First-principles data

InSnO3 in P-31m by optPBE-vdW => formation energy -1.54 eV per atom
TlSeS in P21/c by r²SCAN => volume 29.7 Å³ per atom
TiMgBaSe4 in P4/nbm, #125 by PBEsol => lowest optical phonon at the zone centre (negative if imaginary) 28.75 cm⁻¹, mean electronic relative permittivity 5.487, long-wavelength refractive index (mean over directions) 2.342, birefringence (extraordinary less ordinary index) -0.070
PdNiVTi5 in Pmm2, #25, biaxially strained by +4.5% in the (100) plane by PET-OMat-S (machine-learned potential) (remark: without LO-TO splitting) => highest zone-center phonon frequency 314 cm⁻¹
L21 GaMnCo2, biaxially strained by -1% in the (111) plane by HSE06 (remark: doubtful) => lowest optical phonon at the zone centre (negative if imaginary) 179.9 cm⁻¹
AlB3N4 in P-43m by PBEsol => volume 7.0 Å³ per atom
Ni9FeMn2 in P-3m1, #164 by r²SCAN => density 8.682 g/cm³, mean distance to the nearest neighbour 2.488 Å, lattice constant a 5.003 Å, lattice constant c 6.124 Å, mean distance from the Fe site to its 12 nearest neighbours 2.492 Å
Zn2MnBa2As2O2 in I4/mmm, #139, biaxially strained by +0.5% in the (001) plane by TM => density of states within about 0.2 eV of the Fermi level 0.117 states/eV per atom, spin polarisation near the Fermi level -20.69 %, largest spin moment on one atom 4.275 μB
CuAuSrGe2 in I-4m2, #119, biaxially strained by +0.75% in the (001) plane by HSE12 => density of states within about 0.2 eV of the Fermi level 0.261 states/eV per atom, energy relative to the unstrained cell 0.837 meV/atom, mean in-plane stress, positive in tension 0.914 GPa
FrOsF6 in R-3m by r2SCAN+rVV10 (remark: doubtful) => hole mass (harmonic mean over directions) 9.282 m_e
Mg2Al3InO8 in Cm by PBEsol => static dielectric constant 16.6
InLaCN2O2 in P3m1, #156 by r2SCAN+rVV10 => volume 14.5 Å³ per atom
Mo6AlGe in Pm-3 by PET-OMAD-S (machine-learned potential) => transverse speed of sound in a polycrystal 3.713 km/s, elastic Debye temperature 500.4 K
Al3CuAs2Se2 in P-4m2, #115 by PBEsol => elastic constant C13 57.41 GPa, elastic constant C33 100.1 GPa, elastic constant C44 42.88 GPa, Poisson's ratio (Hill average) 0.301, longitudinal speed of sound in a polycrystal 5.253 km/s, transverse speed of sound in a polycrystal 2.801 km/s
Y2GeS in R-3m, #166 by HSE06 => formation energy -1.66 eV per atom
SnAuAg in F-43m, #216 by PET-MAD-S 1.6 (machine-learned potential) => longitudinal speed of sound in a polycrystal 2.927 km/s, transverse speed of sound in a polycrystal 0.843 km/s, elastic Debye temperature 101.8 K
Li2ReBr4Cl2 in P-1 by r2SCAN+rVV10 (remark: not the ground state) => mean distance from Br to its 3 nearest neighbours 2.632 Å
MgB2GeN4 in I-42m, #121, +2.4% strain applied along the [100] axis by rev-vdW-DF2 => energy relative to the unstrained cell 3.529 meV/atom, uniaxial stress, positive in tension 5.836 GPa
NiAs-type BeSe by LDA => volume 14.2 Å³ per atom
SnSc4C2Sb in P-6m2, #187 by PBEsol => bulk modulus 103 GPa
Ga2AgCo2 in P-3m1, #164 by PET-OMat-S (machine-learned potential) => bulk modulus 114 GPa
VTe2 in P-6m2, #187 by PBEsol+DMFT => largest lasting moment of a d shell in the paramagnet 0.797 μB, largest instantaneous moment of a d shell 2.010 μB, mass enhancement of the quasiparticles 1.834
Ni2In3 in Immm, #71 by PET-OMat-S (machine-learned potential) => formation energy 0.04 eV per atom [expt.: Ni2In3 (P-3m1): formation enthalpy = -104 kJ/mol (at 298 K)]
ZnCaSr in P4/nmm, #129 by r²SCAN => formation energy -0.10 eV per atom